According to r2SCAN, CaPt4Sn2 (space group P42/mnm) has a field gradient Vzz (Ca) of -0.47 ×10²¹ V/m², a field gradient's asymmetry (Ca) of 0.84, a quadrupole coupling size (Ca) of 0.460 MHz, a highest NQR line (Ca) of 0.091 MHz, a field gradient Vzz (Sn) of 14.9 ×10²¹ V/m² and a field gradient's asymmetry (Sn) of 0.11. According to r2SCAN, Sc3Zr3FeSb2 (space group P-62m) has an absorption of a small sphere in water (400 to 700 nm) of 16 μm²/μm³ and an absorption of a small sphere in water (700 to 1350 nm) of 5.2 μm²/μm³. At the r2SCAN+rVV10 shifted to the HSE06 gap level, C13H16I2N4O (space group P-1) shows a refractive index at 589 nm (at 17° from c) of 1.76, a refractive index at 589 nm (at 23° from b) of 2.02 and a refractive index at 589 nm (at 33° from a) of 2.13. At the r2SCAN level, YMnGa2 (space group Cmcm) shows a site moments (Y) of -0.12 μB, a site moments (Mn) of 3.72 μB and a site moments (Ga) of -0.06 μB. According to r2SCAN, VRh4Pt4 (space group I4/mmm) has a states at the Fermi level per eV per atom of its element (V 3d) of 0.37, a states at the Fermi level per eV per atom of its element (Rh 4d) of 0.94 and a states at the Fermi level per eV per atom of its element (Pt 5d) of 0.52. At the r2SCAN level, K4RhIr3Se8 (space group R-3m) shows a mean Bader basin volume (K) of 20.7 Å³, a mean Bader basin volume (Rh) of 16.7 Å³, a mean Bader basin volume (Ir) of 18.8 Å³ and a mean Bader basin volume (Se) of 26.3 Å³. According to r2SCAN, V5Pt (space group C2/m) has an absorption of a small sphere in water (400 to 700 nm) of 10 μm²/μm³ and an absorption of a small sphere in water (700 to 1350 nm) of 3.2 μm²/μm³. At the r2SCAN level, La2Pt3Zn2 (space group Cmcm) shows a shear modulus of 21.5 GPa, a Young's modulus of 60.3 GPa, a Poisson ratio of 0.40, a density of 11.2 g/cm³, a hydrostatic bulk modulus of 104 GPa and a universal anisotropy index of 2.9. At the r2SCAN level, Pt4Cu3Al (space group I4/mmm) shows a bulk modulus of 214 GPa. At the r2SCAN level, La2Pd12Si7 (space group P-3) shows a field gradient Vzz (La) of -3.11 ×10²¹ V/m², a field gradient's asymmetry (La) of 0.00, a quadrupole coupling size (La) of 15.5 MHz and a highest NQR line (La) of 3.32 MHz. At the r2SCAN+rVV10 level, CsCe2Te6 (space group Amm2) shows a nearest neighbours (Te–Te) of 2.89 Å, a nearest neighbours (Ce–Te) of 3.11 Å and a nearest neighbours (Cs–Te) of 3.84 Å. At the r2SCAN+rVV10 shifted to the HSE06 gap level, Rb2PbGeI6 (space group Fm-3m) shows a refractive index at long wavelengths of 2.62, an electronic permittivity of 6.86, a refractive index at 589 nm of 3.30, an onset of direct absorption at 1 per μm of 1.25 eV, a calculated onset above band gap of 0.05 eV and an onset of direct absorption at 10 per μm of 2.00 eV. At the r2SCAN level, RbAl3P6O20 (space group C2221) shows an electron density of states mass of 0.52 m_e, an effective density of conduction states at 300 K of 9.4e+18 per cm³, a distance to the next conduction band of 0.95 eV, a hole mass of 8.1 m_e, a hole density of states mass of 11 m_e and an effective density of valence states at 300 K of 8.9e+20 per cm³. According to r2SCAN, Pd7Au2 (space group P-31m) has an elastic constant (C11) of 264 GPa, an elastic constant (C12) of 141 GPa, an elastic constant (C13) of 129 GPa, an elastic constant (C33) of 266 GPa, an elastic constant (C44) of 40.6 GPa and an elastic constant (C15) of 19.8 GPa. According to r2SCAN, LaNiPtAl (space group R3m) has a volume of 19.9 Å³ per atom. According to r2SCAN, MoPd12Zn3 (space group P4/mmm) has a mean interband ε2 from 800 to 2500 nm of 65. At the r2SCAN+rVV10 level, In15SnBi4 (space group P4/mmm) shows an interband ε2 (0.5 eV) of 139, an interband ε2 (0.75 eV) of 81, an interband ε2 (1 eV) of 68, an interband ε2 (1.25 eV) of 48, an interband ε2 (1.5 eV) of 36 and an interband ε2 (2 eV) of 23. At the r2SCAN level, Sr4CdTl3 (space group I4/mmm) shows a states at the Fermi level of 0.57 per eV per atom. According to r2SCAN, KHgIn3 (space group I4mm) has a plasma frequency of 5.32 eV, a rms Fermi velocity of 8.62 ×10⁵ m/s, a resistivity times mean free path of 15.4 ×10⁻¹⁶ Ω m², a lowest plasma frequency of 4.70 eV, a highest plasma frequency of 5.61 eV and a resistivity times mean free path along best axis of 14.0 ×10⁻¹⁶ Ω m². According to r2SCAN+U+rVV10 shifted to the HSE06 gap, MnAl2I4Br4 (space group C2/m) has an onset of direct absorption at 1 per μm of 4.40 eV, a calculated onset above band gap of 0.50 eV, an onset of direct absorption at 10 per μm of 4.69 eV, a direct absorption at 589 nm of 0.00 per μm and an efficiency of an ideal solar cell 0.5 μm thick by direct absorption of 0.0 %. According to r2SCAN, Ca3ScZr2As6 (space group C2/m) has a permittivity at 633 nm (ε1) of 3.6 and a permittivity at 633 nm (ε2) of 13. According to r2SCAN, YIn3S6 (space group P21/m) has a distance to the next valence band of 0.23 eV. At the r2SCAN+rVV10 level, PSeAt (space group P21/c) shows a nearest neighbours (P–Se) of 2.29 Å and a nearest neighbours (P–At) of 2.65 Å. According to r2SCAN+rVV10, LaTiSb3 (space group Pbcm) has a formation energy of -0.89 eV per atom. According to r2SCAN, ScHfSe3 (space group C2/m) has a permittivity at 633 nm (ε1) of 5.9 and a permittivity at 633 nm (ε2) of 1.9. At the r2SCAN level, Rh4IrAl5 (space group P4/mmm) shows a mean Bader charge (Rh) of -2.07 e, a mean Bader charge (Ir) of -2.40 e and a mean Bader charge (Al) of 2.14 e. According to r2SCAN+U, Mg14MnCrO16 (space group Pmmm) has a formation energy of -2.87 eV per atom. According to r2SCAN, ErMnSn2 (space group Pbam) (remark: 4f levels left out) has a calculated band gap with spin-orbit coupling of 0.00 eV. At the r2SCAN+U level, KNaMnO2 (space group Cccm) shows a mean Bader charge (K) of 0.80 e, a mean Bader charge (Na) of 0.84 e, a mean Bader charge (Mn) of 1.32 e and a mean Bader charge (O) of -1.48 e. Experimentally, RbGaS2 (C2/c) has a volume of 26.01 Å³/atom (293 K, diffraction). At the r2SCAN+rVV10 level, RbGaS2 (space group C2/c) shows a volume of 25.9 Å³ per atom. According to r2SCAN, Ni2Pt (space group Pm) has a sizes of spin moments (with spin-orbit coupling, Ni) of 0.88 μB, a sizes of spin moments (with spin-orbit coupling, Pt) of 0.38 μB and a net spin moment (with spin-orbit coupling) of 1.98 μB per formula unit. At the r2SCAN level, Mg3Pt4Ga (space group I4/mmm) shows a plasma frequency of 6.59 eV, a rms Fermi velocity of 11.8 ×10⁵ m/s, a resistivity times mean free path of 13.8 ×10⁻¹⁶ Ω m², a lowest plasma frequency of 5.96 eV, a highest plasma frequency of 7.70 eV and a resistivity times mean free path along best axis of 10.0 ×10⁻¹⁶ Ω m².